Computed values

V6Ge2C (space group P-62m) by r2SCAN → largest atomic moment 0.34 μB, magnetisation 0.07 T, size of the spin polarisation at Fermi level 3 %
ZnFe3O2(PO4)2 (space group P21/c) by r2SCAN+U → largest atomic moment 3.91 μB, magnetisation 0.00 T, lead of parallel spins over the best other order -81 meV per magnetic atom
Cr₆Cu₃Na₄Se₁₂ (space group P2/m) by r2SCAN+rVV10 → largest atomic moment 3.64 μB, magnetisation 0.46 T, size of the spin polarisation at Fermi level 99 %, lead of parallel spins over the best other order 14 meV per magnetic atom
B₂Rh₅ (space group C2/m) by r2SCAN → largest atomic moment 0.20 μB, magnetisation 0.13 T, size of the spin polarisation at Fermi level 4 %, lead of parallel spins over the best other order 0.0 meV per magnetic atom
F₆NaTiV (space group P1) by r2SCAN+U → largest atomic moment 2.25 μB, magnetisation 0.00 T, lead of parallel spins over the best other order -2 meV per magnetic atom
Ba₂MnO₆Sb (space group I4/mmm) by r2SCAN+U+rVV10 → largest atomic moment 3.38 μB, magnetisation 0.35 T, lead of parallel spins over the best other order 14 meV per magnetic atom
CuGaMn₂ (space group P4/mmm) by r2SCAN (remark: the magnetic order is undecided) → largest atomic moment 3.72 μB, size of the spin polarisation at Fermi level 0.0 %
Fe₂Se₄Si (space group P4̄2m) by r2SCAN → largest atomic moment 3.22 μB, magnetisation 0.00 T, lead of parallel spins over the best other order -169.7 meV per magnetic atom [experiment: Fe2Se4Si (olivine-type orthorhombic, Pnma): ordered moment 4.04 μB (for Fe, 80 K, powder neutron diffraction)]
FeZn3 (space group I4/mmm) by r2SCAN → largest atomic moment 2.65 μB, magnetisation 0.00 T, size of the spin polarisation at Fermi level 0.0 %, lead of parallel spins over the best other order -149.6 meV per magnetic atom
Ni₃S₄V (space group C2/m) by r2SCAN → largest atomic moment 2.05 μB, magnetisation 0.10 T, size of the spin polarisation at Fermi level 68 %
dwornikite (NiSO₄·H₂O) by PBE → largest atomic moment 1.60 μB, magnetisation 0.00 T, lead of parallel spins over the best other order -10 meV per magnetic atom
O′3-Na₃Ni₂O₆Sb by PBE → largest atomic moment 1.54 μB, magnetisation 0.00 T, lead of parallel spins over the best other order -9 meV per magnetic atom